Computed values

crystal, space group, system, method, remark, result, experiment
ordered Cd0.8Hg0.2Se0.2Te0.8, P1, -, DFT (r2SCAN), -, computed widest gap near the Fermi level 0.634 eV; computed gap between filled and empty levels 0.634 eV, -
In3NP2, I-4m2, "substitutional Fe impurity at the In site (next to 2 N and 2 P), on 1 of 15 sublattice sites", hybrid DFT (HSE06), -, computed widest gap near the Fermi level 0.366 eV; computed gap between filled and empty levels 0.366 eV; net spin moment of the cell 5 μB; largest spin moment on one atom 3.784 μB, -
LiHZnCO4, Pmn2_1, "substitutional Se impurity at the O site (site 3 of 4), on 1 of 16 sublattice sites", DD-RSH-CAM, -, computed widest gap near the Fermi level 6.691 eV; computed gap between filled and empty levels 6.691 eV, -
IrO4Rb3, I4/mmm, "substitutional Cl impurity at the O site, 25% Cl-doped", DFT (r2SCAN), doubtful, computed widest gap near the Fermi level 1.412 eV, -
MgZnSe2, Cm, "Cd substituting for Zn (site 1 of 4), 1 in 8", DFT (PBEsol), -, computed widest gap near the Fermi level 1.616 eV; computed gap between filled and empty levels 1.616 eV, -
inverse spinel nickel manganite, Imma, "neutral Ni vacancy, 28 atoms per supercell", B3PW91, -, computed widest gap near the Fermi level 1.359 eV; computed gap between filled and empty levels 1.359 eV; net spin moment of the cell 0.000 μB; largest spin moment on one atom 4.365 μB, -
chalcopyrite AgAlSe2, I-42d, "Te substituting for Se, 1 in 16", DFT (r2SCAN), -, computed widest gap near the Fermi level 1.737 eV; computed gap between filled and empty levels 1.737 eV, "undoped AgAlSe2 (I-42d): band gap = 2.7 eV (powder, diffuse reflectance)"
AuO8RbS2, P-1, "neutral Cu interstitial, 36 atoms per supercell", hybrid DFT (HSE06), -, computed widest gap near the Fermi level 2.563 eV; computed gap between filled and empty levels 2.135 eV; net spin moment of the cell 1 μB; largest spin moment on one atom 0.725 μB, -
SiC (carborundum), -, "substitutional P impurity at the Si site in a sheet, 4.17% P-doped", hybrid DFT (HSE06), -, computed widest gap near the Fermi level 2.166 eV; computed gap between filled and empty levels 0.935 eV; net spin moment of the cell 1 μB; largest spin moment on one atom 0.158 μB, -
Cu2In2SiS6, Cc, "neutral Cu vacancy (site 2 of 2), 44-atom cell", hybrid DFT (HSE06), "doubtful: a hybrid seldom loses a moment, so this one has probably kept a false state from its start", computed widest gap near the Fermi level 1.468 eV; computed gap between filled and empty levels 0.000 eV; net spin moment of the cell 0.000 μB; largest spin moment on one atom 0.205 μB, -
ordered Cd0.5Hg0.25Zn0.25Te, R3m, "substitutional As impurity at the Te site (next to 1 Cd and 3 Hg), on 1 of 16 sublattice sites", hybrid DFT (HSE06), -, computed widest gap near the Fermi level 0.902 eV; computed gap between filled and empty levels 0.000 eV, -
HfO6PtSr2, C2/m, "neutral O vacancy (5-fold site), 30 atoms per supercell", DFT (PBEsol), -, computed widest gap near the Fermi level 1.627 eV; computed gap between filled and empty levels 1.627 eV, -
pyrite-type GeN2, -, "substitutional Ga impurity at the Ge site, on 1 of 8 sublattice sites", MGGAC, -, computed widest gap near the Fermi level 3.249 eV; computed gap between filled and empty levels 0.000 eV, -
BeTe4Zn3, I-42m, "substitutional I impurity at the Te site, on 1 of 16 sublattice sites", hybrid DFT (HSE06), -, computed widest gap near the Fermi level 2.500 eV; computed gap between filled and empty levels 0.000 eV, -
ordered Sn0.5Ge0.5S0.5Se1.5, P3m1, "neutral S on the Sn site (next to 3 S and 3 Se), 36 atoms per supercell", B3PW91, -, computed widest gap near the Fermi level 1.194 eV; computed gap between filled and empty levels 1.194 eV, -
AsFrZn, P6_3/mmc, -, B3LYP, -, computed widest gap near the Fermi level 0.995 eV; computed gap between filled and empty levels 0.995 eV, -
GaHgITe, -, "neutral Ga on the Te site in a sheet, 36 atoms per supercell", HSE03, -, computed widest gap near the Fermi level 1.113 eV; net spin moment of the cell 1 μB; largest spin moment on one atom 0.147 μB, -
MgPb2Se3, P-3m1, "neutral Mg vacancy, 48 atoms per supercell", hybrid DFT (HSE06), -, computed widest gap near the Fermi level 0.551 eV; computed gap between filled and empty levels 0.000 eV, -
ordered Mg0.875Zn0.125O, Pmmm, "substitutional P impurity at the O site (site 1 of 4), on 1 of 16 sublattice sites", WC, -, computed widest gap near the Fermi level 1.837 eV; computed gap between filled and empty levels 0.000 eV, -
ordered YSc0.5In0.5N2, Pmm2, "substitutional P impurity at the N site (next to 3 In, 2 Sc and 1 Y), on 1 of 16 sublattice sites", DFT (LDA), -, computed widest gap near the Fermi level 0.332 eV; computed gap between filled and empty levels 0.332 eV, -
RbAlPH, P63mc, -, DFT (LDA), -, computed widest gap near the Fermi level 1.967 eV; computed gap between filled and empty levels 1.967 eV, -
Ge4Si3, Cm, "neutral Si vacancy (site 4 of 6), 42 atoms per supercell", hybrid DFT (HSE06), doubtful: a label or description may not fit the structure that was computed, computed widest gap near the Fermi level 0.293 eV, -
InGaZnO4 (indium gallium zinc oxide), R3m, "substitutional Ca impurity at the Ga site, on 1 of 7 sublattice sites", hybrid DFT (HSE06), "doubtful: the run may have ended in a false, metastable or unconverged electronic or spin state", computed widest gap near the Fermi level 3.136 eV; computed gap between filled and empty levels 0.000 eV; net spin moment of the cell 0.000 μB; largest spin moment on one atom 0.001 μB, undoped InGaZnO4 (phase not stated): band gap = 3.4 eV
cupric molybdate-III, -, "substitutional Zn impurity at the Cu site, on 1 of 4 sublattice sites", hybrid DFT (HSE06), not the ground state, computed widest gap near the Fermi level 2.784 eV; computed gap between filled and empty levels 2.784 eV; net spin moment of the cell 3 μB; largest spin moment on one atom 0.776 μB, -
Ag2MgSSe3Si, Cm, "substitutional Cd impurity at the Ag site, on 1 of 8 sublattice sites", hybrid DFT (HSE06), -, computed widest gap near the Fermi level 1.633 eV; computed gap between filled and empty levels 0.000 eV, -
I3InSn, Cmcm, "substitutional Se impurity at the I site (site 2 of 2), on 1 of 18 sublattice sites", DFT (PBEsol), -, computed widest gap near the Fermi level 0.802 eV; computed gap between filled and empty levels 0.117 eV, -
Ca2Ta2O7 (calcium pyrotantalate), Fd-3m, "substitutional Ag impurity at the Ta site, on 1 of 8 sublattice sites", optB88-vdW, -, computed widest gap near the Fermi level 2.512 eV; computed gap between filled and empty levels 0.000 eV, -
alpha-elemental boron, R-3m, "substitutional Co (7-fold site), on 1 of 48 sublattice sites", hybrid DFT (HSE06), -, computed widest gap near the Fermi level 1.729 eV; computed gap between filled and empty levels 1.729 eV, "B (β-rhombohedral, R-3m): band gap = 1.56 eV (from band scheme based on experiment)"
ordered CuAlS0.5Te1.5, C2, "substitutional Cl impurity at the S site, on 1 of 4 sublattice sites", B3LYP, -, computed widest gap near the Fermi level 1.535 eV; computed gap between filled and empty levels 0.000 eV, -
Li2VGeO5, P4/nmm, "Pb substituting for Ge, 1 in 4", BEEF-vdW, -, computed widest gap near the Fermi level 1.886 eV; computed gap between filled and empty levels 0.000 eV, -
SrTa2O6 (strontium metatantalate), P4/mmm, "substitutional Hf impurity at the Ta site, on 1 of 8 sublattice sites", hybrid DFT (HSE06), "doubtful: the k-mesh, or the interpolation on it, may be too coarse", computed widest gap near the Fermi level 3.574 eV, "undoped SrTa2O6 (orthorhombic, Pnma): band gap = 4.4 eV"
3R-silver gallate, -, "substitutional Au impurity at the Ag site, on 1 of 7 sublattice sites", TPSSh, -, computed widest gap near the Fermi level 1.444 eV; computed gap between filled and empty levels 1.444 eV, "undoped AgGaO2 (3-layer polytype, R-3m): band gap = 2.5 eV (powder, diffuse reflectance)"